Simulation summary

NiOs3Al4 [Im-3m] by WC -> electronic density of states near the Fermi level (within about 0.4 eV) 0.615 states/eV per atom
trogtalite (cobalt diselenide), lattice parameters set to RuSe$_{2}$ values by DFT (PBE) -> electronic density of states near the Fermi level (within about 0.4 eV) 0.480 states/eV per atom, spin polarization near the Fermi level 39.76 %, largest local magnetic moment (spin contribution) 0.937 μB
Pb$_{3}$ScS$_{4}$ [Pm-3m, no. 221] by DFT-LDA (remark: doubtful) -> electronic density of states near the Fermi level (within about 0.4 eV) 0.444 states/eV per atom
Pt3Ga [I4/mcm] by DFT (PBE) -> electronic density of states near the Fermi level (within about 0.4 eV) 0.566 states/eV per atom
rock-salt niobium carbide [Fm-3m, no. 225] by DFT (PBEsol) -> electronic density of states near the Fermi level (within about 0.4 eV) 0.354 states/eV per atom, maximum zone-centre vibrational frequency of the computational cell 591.8 cm-1
Pb$_{3}$ScSe$_{4}$ [Pm-3m, no. 221] by revPBE (remark: doubtful) -> electronic density of states near the Fermi level (within about 0.4 eV) 0.510 states/eV per atom
AlB2-type tantalum diboride by DFT (PBEsol) -> electronic density of states near the Fermi level (within about 0.4 eV) 0.313 states/eV per atom, Hill-averaged shear modulus G$_{H}$ 212.7 GPa, VRH Young's modulus 522.4 GPa, elastic modulus C$_{11}$ 630.2 GPa, elastic modulus C$_{12}$ 144.0 GPa, elastic modulus C$_{13}$ 215.4 GPa [experiment: shear modulus 228 GPa (powder), Young's modulus 478 GPa (ceramic, 298 K, extrapolated to zero porosity)]
Ti$_{2}$TaB$_{6}$ [R-3m, no. 166] by r2SCAN meta-GGA -> electronic density of states near the Fermi level (within about 0.4 eV) 0.203 states/eV per atom